Calculated properties

DFT-PBE run on Mn2La3Er2 in C2/c, #15 finished: volume = 28.0 Å³/atom
SevenNet-0 (machine-learned potential) run on Ti2ScKO6 in I-42m, #121 finished: volume = 11.3 Å³/atom
DFT-PBE run on RbK5S6 in Amm2, #38 finished: total (electronic + ionic) dielectric constant = 6.1
DFT-r2SCAN run on SiO2 in P3_121, #152 finished: volume = 12.6 Å³/atom; vs experiment: volume 12.58 Å³/atom (298 K, diffraction)
DFT-PBE run on CsI in Pm-3m, #221, cell parameters taken from TlI finished: average nearest-neighbour interatomic distance = 3.705 Å, average Cs-site bond length (8 nearest neighbors) = 3.705 Å
SevenNet-l3i5 (machine-learned potential) run on AlInO3 in Cm, #8 finished: lowest optical phonon frequency at Γ (imaginary shown as negative) = 51.08 cm-1
DFT-r2SCAN run on SnHfO4 in Pmma, #51, (100)-plane biaxial strain: -3% finished: hole conductivity effective mass (directional harmonic mean) = 3.722 m₀, strain energy = 27.30 meV/atom, mean in-plane normal stress in the tension-positive convention = -7.435 GPa
vdW-DF run on ordered LiTa0.5Nb0.5O3 in R3, #146 finished: calculated min. direct gap = 3.519 eV